When a neutral S vacancy (site 2 of 3) in K2Sn2S5 (C2/c) (36-atom cell) is calculated with RS-DDH, the calculated largest gap near EF is 2.204 eV and the calculated highest occupied to lowest unoccupied eigenvalue gap is 2.204 eV. In the lab, undoped K2Sn2S5 (monoclinic, C2/c) shows a band gap of 2.36 eV.

We ran HSE06 hybrid DFT on Bi substituting for Ge in GeSi5 (C2) (1 in 8) and found that its calculated largest gap near EF is 0.714 eV and its calculated highest occupied to lowest unoccupied eigenvalue gap is 0.000 eV.

We ran DD-RSH-CAM on substitutional Cl on the O site (site 1 of 3) in NaPb2O6I (P21/c, #14) (substituted fraction x = 1/24) and found that its calculated largest gap near EF is 2.841 eV, its calculated highest occupied to lowest unoccupied eigenvalue gap is 2.841 eV, its total magnetization of the cell is 1 μB and its largest single-site spin moment (m_max) is 0.198 μB.

When substitutional Pb on the Ag site (site 3 of 3) in Ag3Cu3P2S8 (P1, #1) (substituted fraction x = 1/6) is calculated with PBE0 (remark: doubtful), the calculated largest gap near EF is 1.502 eV. Experiment gives undoped Ag1.5Cu1.5PS4 (alloy, Pmn21) a band gap of 2.37 eV (diffuse reflectance).